DFT results

Formula; Symmetry; System; Method; Remark; Result; lab value
magnesium sulfide MgS2; R-3m; [0001]–[1-100] shear strain: +4.5%; DFT (PBEsol); doubtful; "average ε∞ 6.290; long-wavelength refractive index n∞ averaged over polarisation directions 2.508"; -
yttrium aluminum oxide Y3AlO6; R3; -; MACE-MPA-0 (machine-learned potential); -; "G_VRH 68.28 GPa; E_Hill 177.9 GPa; elastic constant C11 277.1 GPa; elastic constant C12 136.7 GPa; elastic constant C13 92.48 GPa; elastic constant C33 194.4 GPa"; -
cobalt ruthenium platinum silicide Co2RuPtSi8; Pmm2; -; r2SCAN meta-GGA; -; computed band gap 0.00 eV; -
scandium bismuth oxide ScBiO3; R3c; -; DFT (PBEsol); -; volume 13.5 Å3/atom; ScBiO3 (C2): volume = 13.73 Å³/atom (diffraction)
SnSeTe; R3m; fixed MoSeTe cell; PBE+D3(BJ); without LO-TO splitting; highest phonon wavenumber at q = 0 (without LO–TO splitting) 178 cm⁻¹; -
Pb3HfSn2O9; Cmmm; -; r2SCAN meta-GGA; -; formation energy per atom -2.01 eV/atom; -
indium gallium selenide InGa3Se4; P3m1; +2% (0001) biaxial strain; r²SCAN+rVV10; -; volume 26.3 Å3/atom; -
Ga2TeSe; P3m1; -; r²SCAN+D3(BJ); -; electron effective mass m* 0.12 m_e; -